Calculated properties

Compound & Symmetry & Case & lab value & Theory & Remark & Result \\
\hline
SrAsH & #11 & under biaxial strain of +1.6% in the (010) plane & - & TASK & - & calculated smallest direct gap 1.799 eV \\
AlBP$_{2}$ & #31 & - & - & PBE0 & - & calculated band gap 1.98 eV \\
K$_{2}$Li$_{2}$SrP$_{2}$ & #166 & - & - & revPBE0 & - & calculated band gap 0.17 eV \\
Mg$_{2}$ScPd$_{2}$ & #12 & +1.6% uniaxial deformation along [001] & - & DFT (PBEsol) & - & volume 17.3 Å³/atom \\
In4Al2NSb5 & Pm & - & - & MACE-MPA-0 (machine-learned potential) & - & lowest optical phonon at the zone centre (negative if imaginary) 33.58 cm⁻¹ \\
cubic antiperovskite Sr$_{3}$NBi & - & - & - & PET-OMAD-S (machine-learned potential) & - & longitudinal speed of sound in a polycrystal 4.259 km/s; transverse speed of sound in a polycrystal 2.704 km/s; elastic Debye temperature 292.9 K \\
Li$_{4}$CuNF$_{2}$ & #71 & - & - & DFT-LDA & - & lowest optical phonon at the zone centre (negative if imaginary) -124.7 cm⁻¹ \\
MgZrTiO$_{5}$ & #36 & at p = 4 GPa & - & r2SCAN meta-GGA & - & volume 12.1 Å³/atom \\
HfZr2C3 & P3m1 & +0.8% biaxial strain in the (0001) plane & - & SevenNet-l3i5 (machine-learned potential) & without LO-TO splitting & highest zone-center phonon 569 cm-1 \\
BeCd2ZnTe4 & I-4 & - & - & DFT (PBEsol) & - & elastic constant C13 38.36 GPa; elastic constant C33 63.23 GPa; elastic constant C44 27.80 GPa; Poisson's ratio (Hill average) 0.308; longitudinal speed of sound in a polycrystal 3.617 km/s; transverse speed of sound in a polycrystal 1.906 km/s \\
MgPd$_{5}$ & #65 & at p = 3 GPa & - & HSE06 hybrid DFT & - & lowest optical phonon at the zone centre (negative if imaginary) 116.8 cm⁻¹ \\
LiFeSeS & #24 & - & - & SevenNet-l3i5 (machine-learned potential) & not the ground state & volume 21.2 Å³/atom \\
LaZnSi & #187 & - & - & HSE06 hybrid DFT & - & density of states within about 0.4 eV of the Fermi level 0.515 states/eV per atom \\
CuAgIn$_{2}$S$_{4}$ & #82 & - & - & PET-OMAD-S (machine-learned potential) & - & volume 22.3 Å³/atom \\
HfW2SiC4 & P3m1 & - & - & HSE06 hybrid DFT & - & calculated band gap 0.00 eV \\
Cu$_{2}$SnTe$_{3}$ & #44 & - & a = 4.274, b = 12.833 Å (powder XRD, on the paper's own axes); Cu2SnTe3 (phase not stated): density = 6.31 g/cm³ (X-ray) & r2SCAN meta-GGA & - & lattice constant a 4.362 Å; lattice constant b 12.98 Å; lattice constant c 6.081 Å; density 6.061 g/cm³; mean distance to the nearest neighbour 2.610 Å; shortest distance from Te to its first shell of neighbours 2.571 Å \\
PbZn$_{3}$Te$_{4}$ & #160 & - & - & DFT (PBEsol) & without LO-TO splitting & highest zone-center phonon 184 cm-1 \\
Be$_{4}$Si$_{3}$CN$_{8}$ & #5 & - & - & mBJ & - & electron effective mass 0.63 m_e \\
ScWV4 & F-43m & - & - & PET-OMAD-S (machine-learned potential) & - & shear modulus (Hill average) 31.19 GPa; Young's modulus (Hill average) 88.04 GPa; elastic constant C11 204.4 GPa; elastic constant C12 146.0 GPa; elastic constant C44 32.57 GPa; Poisson's ratio (Hill average) 0.411 \\
Nb$_{2}$NiAl$_{3}$ & #194 & - & - & r2SCAN meta-GGA & - & volume 14.8 Å³/atom \\
RbAgSe & #194 & keeping the RbAgS lattice & - & MN15 & - & calculated smallest direct gap 2.435 eV \\
InAlTe$_{3}$ & #11 & [010]–[001] shear strain: +1.2% & - & r²SCAN+D3(BJ) & - & energy relative to the unstrained cell 0.098 meV/atom; shear stress 0.074 GPa \\
MgGa3 & P4/mmm & - & - & TM & - & formation energy -0.12 eV/atom \\
B11 TiAu & P4/nmm & +0.8% uniaxial strain along [001] & - & r2SCAN meta-GGA & - & calculated band gap 0.00 eV \\
Hg$_{4}$MgZnSe$_{4}$Te$_{2}$ & #21 & - & - & GAM & - & bulk modulus 34 GPa \\
LiY$_{2}$Ag & #123 & - & - & PET-MAD-S 1.6 (machine-learned potential) & - & lowest optical phonon at the zone centre (negative if imaginary) 78.43 cm⁻¹ \\
CaCd5P4 & P-3m1 & - & - & HSE06 hybrid DFT & - & calculated smallest direct gap 0.996 eV \\
InTaSe$_{4}$ & #13 & +1% uniaxial deformation along [100] & - & rev-vdW-DF2 & - & density of states within about 0.4 eV of the Fermi level 0.216 states/eV per atom \\
Mn4Ru2AlGa5 & I4mm & - & - & optB88-vdW & not the ground state; doubtful: it includes the strain energy of another functional's geometry & energy of mixing from Mn2RuAl3 and Mn2RuGa3 in the P4/mmm structure -2.486 meV/atom \\
HfVO$_{4}$ & #109 & - & - & r2SCAN meta-GGA & - & lattice constant a 6.635 Å; lattice constant c 6.088 Å; density 7.271 g/cm³; mean distance to the nearest neighbour 1.936 Å \\
HfNbPd & P4/nmm & on the lattice of HfNbAg & - & DFT (PBEsol) & - & resistivity at 300 K 27.6 μΩ cm \\
RbLiHgF6 & P312 & - & - & DFT-LDA & - & density of states within about 0.2 eV of the Fermi level 1.090 states/eV per atom \\